First-principles data

KClF6 (space group R-3m, No. 166), biaxially strained by +0.8% in the (11-20) plane; DFT-HSE06; volume 16.0 Å³/atom
Zn2Sb2O7 (space group C2/m, No. 12), +2.4% [001] uniaxial strain; DFT-PBEsol; reciprocal of the direction-averaged inverse hole effective mass 2.827 m_e; strain energy 0.657 meV/atom; uniaxial stress σ (positive in tension) 0.756 GPa
ordered Ta2.5Nb2.5Mn (space group Pmm2, No. 25), Pmm2-type order, 52% pairs of dissimilar atoms; OFR2 (remark: doubtful: it includes the strain energy of another functional's geometry); total-energy difference E − E(ordered Pmmm) 6.032 meV/atom
SrAsP (space group Pna21, No. 33); PET-OMAD-S (machine-learned potential); minimum optical phonon frequency ω_min at the Γ point (imaginary modes negative) 15.49 cm-1
β-manganese(II) pyrovanadate; MN15; computed bandgap energy 4.59 eV [observed: band gap = 1.75 eV (beta, monoclinic thortveitite-like, powder, UV-vis diffuse reflectance)]
Cs2AgCuBr6 (space group I4/mmm); DFT-PBEsol; minimum optical phonon frequency ω_min at the Γ point (imaginary modes negative) 33.73 cm-1
Sb4SSe3Te2 (space group R3m, No. 160); sX-LDA; computed bandgap energy 0.54 eV
LaCuSb (space group P63/mmc); DFT-PBEsol (remark: without LO-TO splitting); maximum zone-center phonon frequency (no LO-TO splitting) 177 cm-1
FeSbP (space group Pmn21); SevenNet-l3i5 (machine-learned potential); modulus of rigidity (Hill average) 50.87 GPa; E_VRH 132.1 GPa; Hill-averaged Poisson ratio 0.298; polycrystalline longitudinal sound velocity 4.942 km/s; polycrystalline transverse sound velocity 2.650 km/s; θD^el 350.1 K
Hg9Li (space group Pmmm, No. 47); DFT-HSE06; density of electronic states g(E) within roughly 0.2 eV on either side of the Fermi level 0.254 states/eV per atom
AgPd2Zn (space group P4/mmm, No. 123), relaxed from Cmmm; RPA@r²SCAN; energy difference ΔE with respect to the Fm-3m phase -21.25 meV/atom
SbS2 (space group C2/m, No. 12); TASK; reciprocal of the direction-averaged inverse hole effective mass 0.357 m_e